Simulation summary

ordered ZnSe0.5Te0.5 [P-4m2, tetragonal] (at 4 GPa) was studied in LDA, where its volume per atom equals 23.2 Å3/atom.

Within PBE, AuCuAl2 [P2/m] is found to have a volume per atom of 15.5 Å3/atom.

cubic AlP (+0.8% [001] uniaxial strain) was studied in r2SCAN+D4, where its volume per atom equals 20.4 Å3/atom.

Within LDA, MgGeP2 [I-42d, tetragonal] is found to have a volume per atom of 21.4 Å3/atom.

Within TPSS, NaCl-type SrO is found to have a volume per atom of 17.4 Å3/atom. Experiment gives SrO (Fm-3m) a volume of 17.18 Å³/atom (diffraction).

RuCuAl4 [I422, tetragonal] was studied in optB88-vdW, where its volume per atom equals 15.8 Å3/atom.

CaPbS2 [P4/mmm, tetragonal] was studied in PBEsol, where its volume per atom equals 24.2 Å3/atom.

Within PBE, FeSeS [Pmn21, orthorhombic] is found to have a volume per atom of 15.1 Å3/atom.

Within PET-OMAD-S+D3(BJ) (machine-learned potential), ordered AlP0.5Sb0.5 [P-4m2, tetragonal] (at 4 GPa) is found to have a volume per atom of 22.5 Å3/atom.

IrO2 [P42/mnm, tetragonal] (+1.6% (001) biaxial strain) was studied in LDA, where its volume per atom equals 10.5 Å3/atom. In experiments on unstrained IrO2 (P42/mnm), the volume is 10.68 Å³/atom (diffraction).

hexagonal ZnTe [P63mc, hexagonal] was studied in PBEsol, where its volume per atom equals 28.0 Å3/atom. In the lab, it shows a volume of 27.59 Å³/atom (diffraction).

rock-salt ScN [Fm-3m, cubic] was studied in PBE, where its volume per atom equals 11.5 Å3/atom. As measured, it has a volume of 10.94 Å³/atom (diffraction).

ordered Mg0.25Zn0.75O [P-43m, cubic] was studied in rigid-ion Morse (force field), where its volume per atom equals 11.8 Å3/atom.

Tl [P63/mmc] (at 2 GPa) was studied in PET-OMat-S (machine-learned potential), where its volume per atom equals 29.4 Å3/atom. Experiment gives Tl (P63/mmc) at ambient pressure a volume of 28.57 Å³/atom (297 K, diffraction).

L12 ScAl3 [Pm-3m, cubic] was studied in LDA, where its volume per atom equals 16.4 Å3/atom.

Within LDA, arsenopyrite-type RuAsS is found to have a volume per atom of 15.6 Å3/atom.

face-centered cubic Pt was studied in EAM (force field), where its volume per atom equals 15.1 Å3/atom. When it is measured, the volume is 15.09 Å³/atom (diffraction).

Within rev-vdW-DF2, rock-salt YS (+0.8% (001) biaxial strain) is found to have a volume per atom of 21.1 Å3/atom. As measured, unstrained YS (Fm-3m) has a volume of 20.65 Å³/atom (diffraction).

wurtzite ZnO (-1% (0001) biaxial strain) was studied in PET-MAD-S 1.6 (machine-learned potential), where its volume per atom equals 11.7 Å3/atom. As measured, unstrained ZnO (P63mc) has a volume of 11.80 Å³/atom (diffraction).

Mg3Sb2 [P-3m1, trigonal] was studied in PBE+D4, where its volume per atom equals 26.3 Å3/atom. Experimentally, it has a volume of 26.18 Å³/atom (diffraction).

hexagonal LaCl3 [P63/m] was studied in PET-OMAD-S (machine-learned potential), where its volume per atom equals 27.3 Å3/atom.

Within PBEsol, cubic SrF2 (at 6 GPa) is found to have a volume per atom of 14.8 Å3/atom. As measured, SrF2 (Fm-3m) at ambient pressure has a volume of 16.26 Å³/atom (diffraction).

hcp Mg [P63/mmc] (at 0.5 GPa) was studied in PBEsol, where its volume per atom equals 22.2 Å3/atom. Experiment gives Mg (P63/mmc) at ambient pressure a volume of 23.24 Å³/atom (diffraction).

Within PBE, RuIrCuPt [P4mm, tetragonal] is found to have a volume per atom of 14.0 Å3/atom.

half-Heusler LiZnAs [F-43m] was studied in PBEsol, where its volume per atom equals 17.0 Å3/atom.

fcc Ca (at 6 GPa) was studied in PBEsol, where its volume per atom equals 32.0 Å3/atom. In the lab, Ca (Fm-3m) at ambient pressure shows a volume of 43.63 Å³/atom (299 K, diffraction).

InGaBP3 [Imm2, orthorhombic] was studied in PET-OMat-S (machine-learned potential), where its volume per atom equals 19.0 Å3/atom.

Within SevenNet-0 (machine-learned potential), ordered W0.5Mo0.5C [Imm2, orthorhombic] is found to have a volume per atom of 10.5 Å3/atom.

GaAl2N3 [I4/mmm] was studied in PBE, where its volume per atom equals 9.0 Å3/atom.

TaSiAs [P4/nmm, tetragonal] was studied in PBEsol, where its volume per atom equals 15.8 Å3/atom. Experimentally, it has a volume of 16.03 Å³/atom (diffraction).

AlB2-type ZrB2 [P6/mmm] was studied in SCAN, where its volume per atom equals 10.2 Å3/atom. When it is measured, the volume is 10.18 Å³/atom (diffraction).

Within CHGNet 0.3.0 (machine-learned potential), NaPF6 [Fm-3m, cubic] (+1.5% (001) biaxial strain) is found to have a volume per atom of 15.7 Å3/atom. In experiments on unstrained NaPF6 (Fm-3m), the volume is 13.79 Å³/atom (diffraction).